rhombohedral Mg2Zn3S4Se [R3m, no. 160], +3% biaxial strain in the (0001) plane; DFT (PBEsol); volume: 22 Å3/atom
orthorhombic Ag2Hg2Cl3Br [Pmm2, no. 25]; DFT (PBE); volume: 27 Å3/atom
tetragonal Be12Ta [I4/mmm, no. 139]; PET-OMAD-S (machine-learned potential); volume: 9 Å3/atom
tetragonal IrAl2 [P4/mmm, no. 123]; DFT (r2SCAN); volume: 17 Å3/atom
rhombohedral HfTaV4 [R-3m, no. 166], -4.5% biaxial strain in the (11-20) plane; PET-MAD-S 1.6 (machine-learned potential); volume: 15 Å3/atom
monoclinic Ga3AlP3As [Cm, no. 8], -1.5% uniaxial strain along [010]; WC; volume: 21 Å3/atom
Hf2N2O [P-3m1]; SevenNet-0 (machine-learned potential); volume: 12 Å3/atom
cubic GaAs; bond-order (force field); volume: 23 Å3/atom [observed: volume 22.59 Å³/atom (diffraction)]